DFT results

GGA-PBEsol gives smithsonite (ZnCO<sub>3</sub>) an average volume per atom of 9.3 Å³/atom. In the lab, it shows a volume of 9.39 Å³/atom (diffraction).
mBEEF predicts that cubic SnRh<sub>6</sub>Sb (Fm-3m, #225) has an average volume per atom of 14.8 Å³/atom.
GGA-PBEsol gives SnSi3C2Ge2 (Pmm2) an average volume per atom of 16.3 Å³/atom.
DFT-LDA predicts that tetragonal In<sub>2</sub>SbSe (P4/mmm, #123) has an average volume per atom of 25.2 Å³/atom.
HSE06 hybrid DFT predicts that Ga3AlN2Sb2 (P3m1) has an average volume per atom of 17.9 Å³/atom.
HSE06 hybrid DFT predicts that orthorhombic Mg<sub>2</sub>Hg<sub>2</sub>S<sub>3</sub>Se (Pmm2, #25) has an average volume per atom of 25.1 Å³/atom.
HSE06 hybrid DFT predicts that Pt2SSe (P-4m2) has an average volume per atom of 20.1 Å³/atom.
optB88-vdW gives monoclinic PtTa<sub>5</sub> (C2/m, #12) (+1.5% biaxial strain in the (100) plane) an average volume per atom of 17.9 Å³/atom.
HSE06 hybrid DFT predicts that hexagonal Ni<sub>5</sub>Nb (P-62m, #189) has an average volume per atom of 11.5 Å³/atom.
SevenNet-l3i5 (machine-learned potential) gives monoclinic SrBa<sub>5</sub>S<sub>2</sub>Se<sub>4</sub> (C2/m, #12) an average volume per atom of 35.2 Å³/atom.
WC gives Al (-2.4% uniaxial strain along [111]) (remark: doubtful: the k-mesh, or the interpolation on it, may be too coarse) an average volume per atom of 16.0 Å³/atom. In the lab, unstrained Al (Fm-3m) shows a volume of 16.60 Å³/atom (diffraction).
Stillinger-Weber (force field) gives Cd2Hg2SeTe3 (P3m1) an average volume per atom of 32.4 Å³/atom.
GGA-PBEsol predicts that tetragonal IrSi (P4/nmm, #129) has an average volume per atom of 13.7 Å³/atom. Experimentally, IrSi (Pnma) has a volume of 13.99 Å³/atom (diffraction).
PET-OMat-S+D3(BJ) (machine-learned potential) predicts that monoclinic Cu<sub>2</sub>ThK<sub>2</sub>S<sub>4</sub> (C2/m, #12) (at 1.5 GPa) has an average volume per atom of 21.5 Å³/atom.
MACE-MPA-0 (machine-learned potential) gives SiSn (R-3m) (-0.5% uniaxial strain along [0001]) an average volume per atom of 27.0 Å³/atom.
PET-OMat-S (machine-learned potential) gives monoclinic SnAu<sub>2</sub>MgSSe<sub>3</sub> (Cm, #8) an average volume per atom of 26.8 Å³/atom.
rVV10 gives GeBi2Te4 (R-3m) (at 1.5 GPa) an average volume per atom of 32.7 Å³/atom. Experiment gives GeBi2Te4 (R-3m) at ambient pressure a volume of 29.61 Å³/atom (diffraction).
HSE06 hybrid DFT predicts that trigonal YCdRbF<sub>6</sub> (P312, #149) has an average volume per atom of 20.5 Å³/atom.
r2SCAN meta-GGA predicts that tetragonal Ni<sub>2</sub>Nb (I4/mmm, #139) has an average volume per atom of 13.0 Å³/atom.
PET-MAD-S 1.6 (machine-learned potential) predicts that monoclinic Ag<sub>3</sub>CuRb<sub>2</sub>Fr<sub>2</sub>Te<sub>4</sub> (Cm, #8) has an average volume per atom of 36.1 Å³/atom.
HSE06 hybrid DFT predicts that monoclinic Al<sub>3</sub>GaN<sub>3</sub>As (Pm, #6) (+0.8% uniaxial strain along [100]) has an average volume per atom of 13.2 Å³/atom.
PET-OMAD-S (machine-learned potential) predicts that monoclinic BiTeS (C2/m, #12) (+2.4% uniaxial strain along [010]) has an average volume per atom of 30.3 Å³/atom.
PET-OMat-S+D3(BJ) (machine-learned potential) gives orthorhombic POF (Pna2<sub>1</sub>, #33) an average volume per atom of 17.3 Å³/atom.
r2SCAN meta-GGA gives hexagonal Ru<sub>3</sub>Nb (P6<sub>3</sub>/mmc, #194) an average volume per atom of 14.5 Å³/atom.